First-principles data

Within PET-OMat-S (machine-learned potential), SnGe7 (space group Pmm2) (+0.8% (001) biaxial strain) is found to have a volume of 25.8 Å³/atom.

Within SevenNet-l3i5 (machine-learned potential), spinel CuCr2Se4 is found to have a volume of 20.1 Å³/atom. Measurements on CuCr2Se4 (Fd-3m) find a volume of 19.72 Å³/atom (293 K, diffraction).

CsCl-type RuAl (-2.4% (001) biaxial strain) was studied in MACE-MPA-0 (machine-learned potential), where its volume equals 13.2 Å³/atom. In experiments on unstrained RuAl (Pm-3m), the volume is 13.39 Å³/atom (diffraction).

Within DFT-LDA, W3MoS4Te4 (space group Pm) (uniaxial [010] strain of +1%) is found to have a volume of 21.3 Å³/atom.

ZrNbCN (space group R3m) was studied in SevenNet-l3i5 (machine-learned potential), where its volume equals 11.9 Å³/atom.

Within DFT (PBEsol), IrPtGeSi (space group Pmn21) is found to have a volume of 15.1 Å³/atom.

B3 AlAs (-3% (001) biaxial strain) was studied in GFN1-xTB (tight binding), where its volume equals 21.1 Å³/atom. When unstrained AlAs (F-43m) is measured, the volume is 22.67 Å³/atom (diffraction).

Within rev-vdW-DF2, TiMo3S8 (space group P-6m2) (-3% (0001) biaxial strain) is found to have a volume of 17.4 Å³/atom.

Within DFT (PBEsol), Pb2ZrHfO6 (space group Pmm2) is found to have a volume of 14.3 Å³/atom.

NiHg (space group Pm-3m) was studied in SCAN, where its volume equals 14.9 Å³/atom. Experiment gives NiHg (P4/mmm) a volume of 13.99 Å³/atom (diffraction).

body-centered cubic Ag was studied in AM05, where its volume equals 16.8 Å³/atom. In experiments on Ag (Fm-3m), the volume is 17.06 Å³/atom (diffraction).

Within MACE-MPA-0 (machine-learned potential), cubic perovskite CsPbF3 is found to have a volume of 23.7 Å³/atom. As measured, CsPbF3 (Pm-3m) has a volume of 22.12 Å³/atom (diffraction).

Cd2ZnI6 (space group P-3m1) was studied in DFT-LDA, where its volume equals 32.3 Å³/atom.

Within DFT (PBEsol), Rb2Se3 (space group Cmc21) (uniaxial [010] strain of -0.75%) is found to have a volume of 32.1 Å³/atom. In the lab, unstrained Rb2Se3 (Cmc21) shows a volume of 34.02 Å³/atom (diffraction).

KBiHf2S6 (space group P4/mmm) was studied in DFT (PBE), where its volume equals 24.5 Å³/atom.

Within LDA+U, Sc2Ti2S7 (space group C2/m) is found to have a volume of 22.8 Å³/atom.